First-principles data

Co-Mn-Al compound Co2MnAl (P4/mmm) by HSE06 (remark: doubtful) => shear modulus (Hill average) 75.05 GPa, Young's modulus (Hill average) 182.2 GPa, elastic constant C11 199.0 GPa, elastic constant C12 14.76 GPa, elastic constant C13 92.95 GPa, elastic constant C33 168.8 GPa
Heusler SnRu2Hf by PBEsol => Poisson's ratio (Hill average) 0.275, longitudinal speed of sound in a polycrystal 5.434 km/s, transverse speed of sound in a polycrystal 3.029 km/s, elastic Debye temperature 397.5 K
zinc gallium tin nitride (ZnGa2SnN4) (Pmm2) by PBEsol => energy of formation -0.3 eV per atom
copper oxide (CuO) (P4_2/mmc), -2.4% uniaxial strain along [100] by LDA => density of states within about 0.2 eV of the Fermi level 0.562 states/eV per atom, mean Fermi velocity 2.957 10⁵ m/s, energy relative to the unstrained cell 3.240 meV/atom, uniaxial stress, positive in tension -4.183 GPa
hafnium ruthenium titanium oxide (HfRu2TiO8) (Cmm2), on the lattice of HfZr2TiO8 by LDA => calculated band gap 0.0 eV
wurtzite GaN (P6_3mc) by GFN1-xTB (tight binding) => volume 13 Å³ per atom [observed: volume 11.52 Å³/atom (diffraction)]
lanthanum thallium telluride (La2TlTe) (Cmcm) by PBEsol => energy of formation -1.0 eV per atom
lead cadmium tin selenide (PbCdSn2Se4) (C2/m) by r2SCAN => volume 27 Å³ per atom
potassium lithium copper phosphide (KLi2Cu3P2) (R-3m) by PBEsol => bulk modulus 43 GPa
Fe2CoSn (F-43m) by PET-OMat-S (machine-learned potential) => volume 13 Å³ per atom
calcium manganese arsenide (CaMn2As2) (P-3m1), +3% biaxial strain in the (0001) plane, other dimensions held by r2SCAN (remark: not the ground state; without LO-TO splitting) => top optical phonon 205 cm⁻¹
GaAl3P2Bi2 (R3m), -0.75% biaxial strain in the (0001) plane by r2SCAN (remark: without LO-TO splitting) => top optical phonon 427 cm⁻¹